{"formula": "GaAl₂P₃", "sg": "P3m1, no. 156", "case": "(112̄0) surface plane, 3.9 Å film", "xc": "DFT-PBEsol", "surface energy [J/m2]": 0.78}
{"formula": "TiSnF₈", "sg": "Cmmm, no. 65", "case": "two-dimensional crystal, 2 layers", "xc": "DFT (LDA)", "electron affinity [eV]": 7.11}
{"formula": "CuPt-type In₀.₅Al₀.₅P", "case": "(112̄0) surface plane, 4.0 Å film", "xc": "HSE06@PBE", "calculated band gap [eV]": 2.74, "measured": "In0.5Al0.5P (alloy, F-43m): smallest direct gap 2.69 eV (film, 5 K)"}
{"formula": "zinc-blende HgSe", "case": "(110) surface plane, 4.3 Å film", "xc": "DFT-r2SCAN", "ionization energy [eV]": 5.55, "measured": "HgSe (F-43m): ionisation energy 5.8 eV (photoelectric threshold)"}
{"formula": "Zn₆S₂Se₃Te", "sg": "P3m1, no. 156", "case": "neutral selenium monovacancy (site 1 of 3), 36-atom cell, from the pure elements", "xc": "DFT-PBEsol", "defect formation energy [eV]": 3.50}
{"formula": "rutile-type RhO₂", "case": "antimony atom occupying a rhodium lattice site, 1 in 8", "xc": "DFT-r2SCAN", "remark": "doubtful", "substitution energy [eV]": -2.21}
{"formula": "1T-LiTiS₂", "sg": "P3̄m1, no. 164", "case": "(101̄0) surface plane, 5.9 Å film", "xc": "DFT-PBEsol", "work function [eV]": 4.70}
{"formula": "Be₄CuCd", "sg": "F4̄3m, no. 216", "case": "neutral copper-on-beryllium antisite, 24-atom cell, from the pure elements", "xc": "PET-MAD-S 1.6 (machine-learned potential)", "defect formation energy [eV]": -0.27}
{"formula": "HfNi₃", "sg": "P6₃/mmc, no. 194", "case": "(0001) surface plane, 8.6 Å film", "xc": "SevenNet-0 (machine-learned potential)", "surface energy [J/m2]": 1.73}
{"formula": "AgAl₅", "sg": "C2/m, no. 12", "case": "(100) surface plane, 7.0 Å film", "xc": "MACE-MPA-0 (machine-learned potential)", "surface energy [J/m2]": 0.70}
{"formula": "δ-TiN", "case": "(001) surface plane, 8.3 Å film", "xc": "LDA (VWN)", "density of states within about 0.2 eV of the Fermi level [states/eV per atom]": 0.514}
{"formula": "ordered ZnSe₀.₂₅S₀.₇₅", "sg": "P4̄3m, no. 215", "xc": "PBE+rVV10L+U", "remark": "doubtful: it includes the strain energy of another functional's geometry", "energy of mixing from ZnS and ZnSe in the F-43m structure [meV/atom]": 8.571}
{"formula": "ordered Hf₀.₇₅Zr₀.₂₅O₂", "sg": "I4̄2m, no. 121", "case": "neutral hafnium monovacancy (site 2 of 2), 24-atom cell", "xc": "DFT-PBEsol", "mean outward shift of the defect site's first shell of neighbours [Å]": 0.275, "largest shift of a host atom [Å]": 0.368}
{"formula": "NiSi₂", "sg": "Fm3̄m, no. 225", "case": "cobalt atom occupying a nickel lattice site, 1 in 8", "xc": "vdW-DF2", "density of states within about 0.4 eV of the Fermi level [states/eV per atom]": 0.232}
{"formula": "ordered Sr₂AlTa₀.₅Nb₀.₅O₆", "sg": "I4/mmm, no. 139", "xc": "DFT-r2SCAN", "energy of formation [eV/atom]": -3.32}
{"formula": "YSc₃O₆", "sg": "R3, no. 146", "xc": "DFT-PBEsol", "volume [Å³/atom]": 12.5}
{"formula": "VO₂(R)", "xc": "DFT-r2SCAN", "remark": "doubtful: it includes the strain energy of another functional's geometry", "energy of formation [eV/atom]": -2.62, "measured": "formation enthalpy -713 kJ/mol (tetragonal)"}
{"formula": "ordered HfSnSe₁.₅S₂.₅", "sg": "P1, no. 1", "case": "phosphorus atom occupying a sulfur lattice site (site 1 of 5), 1 in 10", "xc": "PET-OMat-S (machine-learned potential)", "remark": "doubtful: it includes the strain energy of another functional's geometry", "substitution energy [eV]": 2.54}
{"formula": "CrNbSe₃S", "case": "two-dimensional crystal", "xc": "DFT-PBEsol", "density of states within about 0.4 eV of the Fermi level [states/eV per atom]": 0.431, "spin polarisation near the Fermi level [%]": 8.29, "largest spin moment on one atom [μB]": 2.205}
{"formula": "t-ZrO₂", "case": "(100) surface plane, 3.6 Å film", "xc": "PBE0@PBE", "calculated band gap [eV]": 6.16, "measured": "bulk ZrO2 (tetragonal, P42/nmc): band gap 5.8 eV"}
{"formula": "PdCoSi₄", "sg": "P4/mmm, no. 123", "case": "gold atom occupying a palladium lattice site, 1 in 4", "xc": "LAK", "remark": "doubtful: it includes the strain energy of another functional's geometry", "substitution energy [eV]": 1.37}
{"formula": "ordered Al₁.₅In₀.₅O₃", "sg": "R3, no. 146", "xc": "DFT-PBE", "remark": "doubtful", "hole mass (harmonic mean over directions) [m_e]": 2.496}
{"formula": "SnSi₄C₃Ge₂", "sg": "R3m, no. 160", "case": "(112̄0) surface plane, 5.3 Å film", "xc": "r²SCAN+SOC", "remark": "doubtful: it includes the strain energy of another functional's geometry", "surface energy [J/m2]": 0.98}
{"formula": "CsCl-type PdAl", "case": "(110) surface plane, 6.5 Å film", "xc": "DFT-PBEsol", "mean distance to the nearest neighbour [Å]": 2.589, "distance between the film's outermost nuclei [Å]": 4.404, "shortest distance between two atoms [Å]": 2.538}
{"formula": "Fe₄Co", "sg": "I4/m, no. 87", "case": "neutral iron-on-cobalt antisite, 25-atom cell", "xc": "DFT-PBE", "mean outward shift of the defect site's first shell of neighbours [Å]": 0.006, "largest shift of a host atom [Å]": 0.006}
{"formula": "MoSeTe", "sg": "P6̄m2, no. 187", "case": "under -0.75% of biaxial strain in the (0001) plane", "xc": "HSE06@PBE", "calculated widest gap near the Fermi level [eV]": 1.028, "calculated gap between filled and empty levels [eV]": 1.028}
{"formula": "ZrSiC2", "sg": "P63mc", "xc": "DFT-PBEsol", "lattice constant a [Å]": 3.283, "lattice constant c [Å]": 11.22}
{"formula": "dolomite-type BaB₂TiO₆", "case": "neutral boron monovacancy, 30-atom cell", "xc": "DFT-r2SCAN", "net spin moment of the cell [μB]": 3, "largest spin moment on one atom [μB]": 0.702}
{"formula": "Sb8Te3Se2S7", "sg": "Pm", "xc": "HSE06@PBE", "calculated band gap [eV]": 0.92}
{"formula": "Cd3ZnS4", "sg": "P3m1", "case": "neutral Cd vacancy (site 3 of 3), under -2.4% of biaxial strain in the (0001) plane (on the ordered crystal's own axes), 32-atom cell, from the pure elements", "xc": "DFT (LDA)", "remark": "doubtful", "defect formation energy [eV]": 3.29}
{"formula": "ordered Ge₀.₅Si₀.₅O₂", "sg": "P2₁/c, no. 14", "case": "(010) surface plane, 6.5 Å film", "xc": "HSE06@PBE", "calculated smallest direct gap [eV]": 4.843}
{"formula": "coloradoite (HgTe)", "case": "(110) surface plane, 7.0 Å film", "xc": "DFT-HSE06", "calculated smallest direct gap [eV]": 1.326, "measured": "bulk HgTe (F-43m): band gap 0 eV (a semimetal, at an unstated temperature)"}